Calculated properties

Formula  Space group  System  Theory  Cell volume per atom [Å³/atom]  expt.
SnHf2SiO8  P-1, No. 2  -  DFT (PBEsol)  11.1  -
InNO4  P3221, No. 154  uniaxially strained by -2% along [11-20]  DFT (PBE)  10.3  -
SnTiBa2O6  P4/mmm, No. 123  +1% biaxial strain parallel to (001)  rigid-ion Morse (force field)  13.6  -
half-Heusler MnPtSn  F-43m  -  r2SCAN meta-GGA  19.9  volume 20.48 Å³/atom (diffraction)
α-quartz-type CO2  -  -  r2SCAN meta-GGA  7.2  CO2 (Pa-3): volume 14.82 Å³/atom (150 K, diffraction)
fluorite-type CuAl2  -  pressure: 10 GPa  r2SCAN meta-GGA  14.5  CuAl2 (I4/mcm) at ambient pressure: volume 14.96 Å³/atom (diffraction)
Ni3V13  P4/mmm, No. 123  -  DFT-LDA  12.1  -
SiTiN2  R-3m, No. 166  pressure: 15 GPa  DFT (PBE)  8.3  -